CoNiGe2Si2 (space group R3m), (0001)-plane biaxial strain: +2% / PET-OMat-S (machine-learned potential) / mean atomic volume 14.4 A^3/atom
Cr3Ir (space group Pm-3n), (001)-plane biaxial strain: +1.5% / PET-OMat-S (machine-learned potential) / mean atomic volume 12.8 A^3/atom; vs observed: unstrained Cr3Ir (Pm-3n): volume 12.85 Å³/atom (diffraction)
CoCu3Sn4 (space group P-3m1) / r2SCAN / mean atomic volume 18.0 A^3/atom
La5YAs6 (space group C2/m) / SevenNet-0 (machine-learned potential) / mean atomic volume 28.7 A^3/atom
CaInAlF6 (space group P312) / r2SCAN / mean atomic volume 16.8 A^3/atom
Pb3Sn2HgS6 (space group C2/m) / PBEsol / mean atomic volume 24.2 A^3/atom
Kr (space group Im-3m) / r2SCAN+D4 / mean atomic volume 48.0 A^3/atom
ZrCrGaC (space group P3m1) / HSE06 / mean atomic volume 14.7 A^3/atom
Rb2ZnPo2 (space group Ibam) / PET-MAD-S 1.6 (machine-learned potential) / mean atomic volume 41.0 A^3/atom
KLaTi2O6 (space group Amm2) / TPSS / mean atomic volume 12.1 A^3/atom
Ga6As3P2Sb (space group Cm) / r2SCAN / mean atomic volume 23.0 A^3/atom
SbSe (space group P-3m1) / rev-vdW-DF2 / mean atomic volume 27.8 A^3/atom
VRhCoIr (space group Pmmm) / MACE-MPA-0 (machine-learned potential) / mean atomic volume 13.1 A^3/atom
Sn6CuTe2 (space group P-62m) / SG4 / mean atomic volume 25.7 A^3/atom
Mn5GaAl4 (space group P4/mmm) / PBEsol / mean atomic volume 12.4 A^3/atom
CoTi2S4 (space group C2/m), under 4 GPa pressure / PBEsol / mean atomic volume 14.3 A^3/atom
Hf2CdC (space group Cmcm) / PET-OMAD-S (machine-learned potential) / mean atomic volume 16.6 A^3/atom
K2ZrTaN6 (space group I4/mmm) / PET-MAD-S 1.6 (machine-learned potential) / mean atomic volume 14.9 A^3/atom
Ti2N2S (space group P-3m1) / TM / mean atomic volume 12.1 A^3/atom
Hf2PbC MAX phase / OFR2 / mean atomic volume 17.6 A^3/atom
C10H4N2S2 (space group P-1), (010)-plane biaxial strain: -0.5% / rVV10 / mean atomic volume 12.2 A^3/atom; vs observed: unstrained C10H4N2S2 (P-1): volume 12.78 Å³/atom (173 K, diffraction)
ZrS2 (space group P63mc) / LDA / mean atomic volume 21.5 A^3/atom
La2Au2AlInGa4 (space group Pmm2) / MACE-MPA-0 (machine-learned potential) / mean atomic volume 21.9 A^3/atom
Ga5As2Sb3 (space group I-4m2) / r2SCAN / mean atomic volume 26.3 A^3/atom
NaClF (space group I4/mmm), +0.8% biaxial strain in the (110) plane / r2SCAN / mean atomic volume 17.1 A^3/atom
Sn5SSe4 (space group C2/m), at 6 GPa / PBEsol / mean atomic volume 23.6 A^3/atom
Ta2O5 (space group C2/m) / r2SCAN / mean atomic volume 17.5 A^3/atom; vs observed: Ta2O5 (Pmmm): volume 12.73 Å³/atom (diffraction)
YCoAl4 (space group Cmcm) / PBEsol / mean atomic volume 16.8 A^3/atom
Cs2AgSiBr5Cl (space group I4mm) / LDA / mean atomic volume 28.4 A^3/atom
L10 AuCu (space group P4/mmm), [110] axis strained uniaxially by -0.8% / WC / mean atomic volume 14.5 A^3/atom; vs observed: unstrained AuCu (P4/mmm): volume 14.39 Å³/atom (diffraction)
Sr2MnO3 (space group C2/c), +2% biaxial strain in the (001) plane / PBEsol (remark: not the ground state) / mean atomic volume 15.6 A^3/atom
NaNbF3 (space group Imma) / N12 (remark: doubtful: the cells may be in different spin or electronic states, so their differences needn't come from the stated change) / mean atomic volume 12.3 A^3/atom